Q: What does HSE06@PBE give for MgSnO$_{2}$ [P2$_{1}$/m, monoclinic]?
A: The calculated smallest direct gap is 3.286 eV.

As measured, unstrained SrTiO3 (cubic perovskite) has a smallest direct gap of 3.75 eV (298 K, Gamma-Gamma).
Q: What does PBE0 give for SrTiO3 [Amm2] (on the lattice of BaTiO3)?
A: The calculated smallest direct gap is 5.148 eV.

Q: What does GGA-PBE give for GaBAs2 [R3m]?
A: The calculated smallest direct gap is 0.270 eV.

As measured, unstrained BaTiO3 (P4mm) has a smallest direct gap of 3.05 eV (298 K, optical absorption).
Task: estimate the LDA result for tetragonal BaTiO3 [P4mm] (+0.75% biaxial strain in the (001) plane).
Answer: calculated smallest direct gap 2.062 eV

Task: estimate the HSE06@PBE result for Li$_{3}$PTe$_{4}$ [I-42m, tetragonal].
Answer: calculated smallest direct gap 1.762 eV

When Ga3InN4 (alloy, P63mc) is measured, the band gap is 2.55 eV (film, 105 nm, 295 K, optical transmission).
Q: What does r2SCAN+D3(BJ) give for Ga$_{3}$InN$_{4}$ [P3m1, trigonal]?
A: The calculated smallest direct gap is 1.079 eV.

Q: What does PBE+D3(BJ) give for Al$_{5}$PAs$_{2}$Sb$_{2}$ [Cm, monoclinic] (uniaxial strain ∥ [001]: -1.2%)?
A: The calculated smallest direct gap is 1.178 eV.

Q: What does SCAN give for a two-dimensional (2D) nanosheet of Pt₃SSe₄Te (ε = +1.6% along the shortest lattice translation, zero transverse strain)?
A: The calculated smallest direct gap is 1.478 eV.

Task: estimate the HSE result for ZrPtS$_{2}$Se$_{2}$ [P2/m, monoclinic].
Answer: calculated smallest direct gap 1.396 eV

In the lab, GeO2 (rutile, P42/mnm) shows a band gap of 4.6 eV (single crystal, spectroscopic ellipsometry).
Task: estimate the HSE06@PBE result for alpha-PbO2-type germanium dioxide.
Answer: calculated smallest direct gap 3.132 eV

Experiment gives unstrained BaZr0.5Sn0.5O3 (alloy, Pm-3m) a band gap of 4.2 eV (UV-vis diffuse reflectance at room temperature).
Q: What does HSE06@PBE give for Ba$_{2}$ZrSnO$_{6}$ [P4/mmm, tetragonal] (uniaxial strain ∥ [001]: -1.5%)?
A: The calculated smallest direct gap is 4.541 eV.

Measurements on AlN (F-43m) find a smallest direct gap of 5.93 eV (film, spectroscopic ellipsometry).
Q: What does GGA-PBEsol give for aluminum nitride (AlN) [Fm-3m, cubic] (pressurized to 3 GPa)?
A: The calculated smallest direct gap is 5.814 eV.

Task: estimate the HSE result for PbTi2SiO6 [P4mm].
Answer: calculated smallest direct gap 1.913 eV

In experiments on Al0.5In0.5N (alloy, wurtzite, P63mc), the optical gap is 2.56 eV (film, sputtered on sapphire, degenerate n-type 10^20-10^21 cm-3, Burstein-Moss shifted).
Task: estimate the GW (G₀W₀@PBE) result for InAlN2 [P3m1].
Answer: calculated smallest direct gap 1.676 eV

Task: estimate the PBE0@PBE result for a sheet of BiSb$_{3}$S$_{6}$.
Answer: calculated smallest direct gap 2.966 eV

Task: estimate the PBE+D3(BJ) result for Sn$_{4}$GeS$_{5}$Se$_{5}$ [P3m1, trigonal] (remark: doubtful: the gap is so narrow that the bands may be crossed or inverted).
Answer: calculated smallest direct gap 0.545 eV

Q: What does HSE give for Sc$_{4}$Al$_{3}$N$_{7}$ [R-3m, rhombohedral]?
A: The calculated smallest direct gap is 2.844 eV.

Task: estimate the vdW-DF-cx result for SiGe [P-6m2, hexagonal] (remark: doubtful: the gap is so narrow that the bands may be crossed or inverted).
Answer: calculated smallest direct gap 0.178 eV

Q: What does r²SCAN give for MgCd$_{2}$ZnO$_{4}$ [Pm, monoclinic]?
A: The calculated smallest direct gap is 0.943 eV.

Task: estimate the GGA-PBE result for PbCdS$_{2}$ [Pmn2$_{1}$, orthorhombic].
Answer: calculated smallest direct gap 1.518 eV

Q: What does GGA-PBEsol give for SrMg$_{2}$As$_{2}$ [P-3m1, trigonal]?
A: The calculated smallest direct gap is 1.526 eV.

Task: estimate the HSE06@PBE result for BaTlSiH [P3m1, trigonal].
Answer: calculated smallest direct gap 0.376 eV

Task: estimate the MS2 result for LaYH6O6 [P-6] (-1.2% biaxial strain in the (0001) plane).
Answer: calculated smallest direct gap 4.095 eV

Task: estimate the WC result for Ge$_{2}$ZrTiO$_{6}$ [I4mm, tetragonal].
Answer: calculated smallest direct gap 2.424 eV